First-principles data

crystal  symmetry  case  functional  remark  result  experiment
Ta-Co-Al compound TaCo2Al  P4/mmm  -  r2SCAN  -  volume 12.6 Å³ per atom  -
In4GaP4As  I-4m2  at 0.5 GPa  PET-OMat-S (machine-learned potential)  -  lowest optical phonon at the zone centre (negative if imaginary) 47.73 cm⁻¹  -
GeSi9C2  Pmm2  +0.8% uniaxial strain along [100]  r2SCAN  -  density of states within about 0.4 eV of the Fermi level 0.042 states/eV per atom; energy relative to the unstrained cell 0.607 meV/atom; uniaxial stress, positive in tension 1.483 GPa  -
Ga6PSb5  Pmm2  -  PBEsol  -  lowest optical phonon at the zone centre (negative if imaginary) 43.38 cm⁻¹; mean lattice thermal conductivity at 300 K 14.10 W/(m K); mean lattice thermal conductivity at 300 K with a single isotope of each element 14.31 W/(m K)  -
MnP-type WP  Pnma  -  vdW-DF-cx  -  volume 14.4 Å³ per atom  volume 14.39 Å³/atom (diffraction)
sodium calcium lanthanum bromide NaCaLaBr6  P3  -1.5% biaxial strain in the (11-20) plane  HSE06  -  computed band gap 4.95 eV  -
NdIr2  Fd-3m  -  r2SCAN  -  computed band gap 0.00 eV  -
Ta-Co compound TaCo5  Cmmm  on the lattice of TaRh5  PBEsol  without LO-TO splitting  highest zone-center phonon 172 cm⁻¹  -
Y-Ni-Ga-Al compound YNiGa2Al4  P4/mmm  -  MACE-MPA-0 (machine-learned potential)  -  bulk modulus 85 GPa  -
barium nickel silicide Ba2NiSi3  Pmm2  -  r2SCAN  -  volume 24.6 Å³ per atom  -
CsVOBr3Cl  P1  -  r²SCAN+rVV10  -  lowest optical phonon at the zone centre (negative if imaginary) 54.09 cm⁻¹  -
Mg-Ag-Cu-In compound MgAgCuIn  F-43m  -  SCAN  -  formation energy -0.14 eV per atom  -
platinum selenide PtSe2  R-3m  -  rVV10  -  lattice constant a 3.773 Å; lattice constant c 17.13 Å; density 8.325 g/cm³; mean distance to the nearest neighbour 2.562 Å  PtSe2 (P-3m1): density 9.53 g/cm³
CdZn3Se2Te2  Pm  -1.2% biaxial strain in the (010) plane  PBEsol  without LO-TO splitting  highest zone-center phonon 218 cm⁻¹  -
zirconium hafnium nickel silicide ZrHfNiSi3  Amm2  on the lattice of ZrTiNiSi3  PBEsol  without LO-TO splitting  highest zone-center phonon 419 cm⁻¹  -
Pd-Au-In compound Pd4AuIn  C2/m  at 12 GPa  PBEsol  without LO-TO splitting  highest zone-center phonon 233 cm⁻¹  -
lead mercury zinc telluride PbHg3ZnTe5  R3m  on the lattice of CdHg3ZnTe5  PBEsol  without LO-TO splitting  highest zone-center phonon 189 cm⁻¹  -
copper niobium antimonide CuNb2Sb3  P-4m2  -  TM  -  density of states within about 0.2 eV of the Fermi level 0.589 states/eV per atom  -
Ru2PtIn  I4/mmm  -  PET-MAD-S 1.6 (machine-learned potential)  -  volume 15.3 Å³ per atom  -
hafnium vanadium carbide HfV2C2  Immm  -  r2SCAN  -  formation energy -0.79 eV per atom  -
Rb3TaSeTe3  R3m  -  PET-OMat-S (machine-learned potential)  -  lowest optical phonon at the zone centre (negative if imaginary) 31.33 cm⁻¹  -
SnSSe  Cc  -  PBEsol  -  lowest optical phonon at the zone centre (negative if imaginary) 39.69 cm⁻¹; mean lattice thermal conductivity at 300 K 0.829 W/(m K); mean lattice thermal conductivity at 300 K with a single isotope of each element 0.838 W/(m K)  -
HgScAu2Si2  P-6m2  +4.5% biaxial strain in the (0001) plane, other dimensions held  PBEsol  -  density of states within about 0.2 eV of the Fermi level 0.314 states/eV per atom; energy relative to the unstrained cell 54.20 meV/atom; mean in-plane stress, positive in tension 9.214 GPa  -
Cd4ZnS4Se  R3m  -  Stillinger-Weber (force field)  without LO-TO splitting  highest zone-center phonon 423 cm⁻¹  -